formula & symmetry & case & theory & remark & result & measured \\
\hline
Sn3La5I & P63/mcm & substitutional Te on the I site (Te_I), site fraction 1/4 & PBEsol & - & near-Fermi-level density of states (DOS, window half-width ≈ 0.4 eV) 0.870 states/eV per atom & - \\
titanium orthosilicate (TiSiO4) & P21/c & (010) facet, thickness t = 8.8 Å & optPBE-vdW & - & conduction band minimum below the vacuum level 5.7 eV & - \\
CuPd3O6 & R3 & neutral Cu vacancy (V_Cu), 40-atom supercell, referenced to the pure elements & HSE06 & doubtful: it includes the strain energy of another functional's geometry & ΔEf 0.8 eV & - \\
PtSn2TiS8 & P-3m1 & substitutional Sb on the S site (Sb_S) (site 2 of 4), site fraction 1/24 & TASK & - & theoretical energy gap between occupied and unoccupied states 0.000 eV & - \\
LiCr9Si17 & C2 & - & GAM & doubtful: the moment doesn't fit the electron count, so bands are partly filled on this k-mesh & maximum site-projected spin moment 0.444 Bohr magnetons & - \\
Hf2Ni9As & P4/mmm & Bi substituting for As, 1 in 4 & r2SCAN+SOC & - & near-Fermi-level density of states (DOS, window half-width ≈ 0.4 eV) 0.430 states/eV per atom & - \\
Ni3In2Se2 & R-3m & Al substituting for Ni, 1 in 12 & PBEsol+DMFT & - & highest long-lived on-site d-electron moment in the paramagnetic (PM) phase 0.085 Bohr magnetons; maximum equal-time d-shell moment 0.984 Bohr magnetons & - \\
(11-20)-oriented Al6Cu3Ni surface & P3m1 & thickness t = 6.1 Å & PET-OMat-S (machine-learned potential) & - & E_surf 1.2 J/m² & - \\
(11-20)-oriented KCs2I3 surface & P-3m1 & thickness t = 10.5 Å & HSE06 & - & E_surf 0.1 J/m² & - \\
Zr2HfSiO8 & I-4 & - & DD-RSH-CAM & - & theoretical bandgap energy 7.0 eV & - \\
PdBi2 & Pa-3 & neutral Bi-on-Pd antisite (Bi_Pd), calculated in a cell of 24 atoms & PBEsol & - & near-Fermi-level density of states (DOS, window half-width ≈ 0.4 eV) 0.480 states/eV per atom & - \\
(100)-oriented HgSr2AsSb surface & Cmc21 & thickness t = 6.9 Å & HSE06 & - & conduction band minimum below the vacuum level 2.8 eV & - \\
PtNi2Cu3 & Cm & neutral Ni-on-Pt antisite, 36-atom cell & r2SCAN & doubtful: the cells may be in different spin or electronic states, so their differences needn't come from the stated change & near-Fermi-level density of states (DOS, window half-width ≈ 0.4 eV) 0.815 states/eV per atom; net μ_spin per cell 7.089 Bohr magnetons & - \\
Y8C3N & R-3m & substitutional Hf on the Y site (Hf_Y) (next to 2 C and 1 N), with 12.5% hafnium & r2SCAN+SOC & - & near-Fermi-level density of states (DOS, window half-width ≈ 0.4 eV) 0.717 states/eV per atom & - \\
PdSnS4 & C2/m & P substituting for S (next to 1 Pd and 2 Sn), 1 in 36 & r2SCAN+rVV10 & doubtful: the moment doesn't fit the electron count, so bands are partly filled on this k-mesh & net μ_spin per cell 0.750 Bohr magnetons; maximum site-projected spin moment 0.263 Bohr magnetons & - \\
Au5MgSr & I-4m2 & - & HSE12 & - & near-Fermi-level density of states (DOS, window half-width ≈ 0.2 eV) 0.293 states/eV per atom & - \\
ordered Hg0.5Zn0.5S0.5Se0.5 & Pm & - & r2SCAN & - & mean atomic volume 24 A^3/atom & - \\
ScGaN2 & R-3m & (10-10) surface, 5.4 Å film & GAM & - & conduction band minimum below the vacuum level 2.6 eV & - \\
(110)-oriented Au2V3 surface & I4/mmm & thickness t = 6.5 Å & TM & - & near-Fermi-level density of states (DOS, window half-width ≈ 0.2 eV) 0.753 states/eV per atom & - \\
Al6Ir3Co3Ta4 & Fmm2 & - & SOGGA & doubtful: it includes the strain energy of another functional's geometry & energy of mixing ΔE_mix (reference states: Ta2Co3Al3 and Ta2Ir3Al3, both in space group P-4m2) 1.588 meV per atom & - \\
AgCaSb & Pnma & - & PBEsol0 & - & mean atomic volume 24 A^3/atom & volume 24.75 Å³/atom (diffraction) \\
BaCu2Ga5 & C2/m & - & HSE06 & - & theoretical bandgap energy 0.0 eV & - \\
(001)-oriented Al2Pd8Hf surface & Immm & thickness t = 12.2 Å & r2SCAN & - & E_surf 1.6 J/m² & - \\
Cu6Ni & P-1 & - & vdW-DF & - & near-Fermi-level density of states (DOS, window half-width ≈ 0.4 eV) 0.453 states/eV per atom & - \\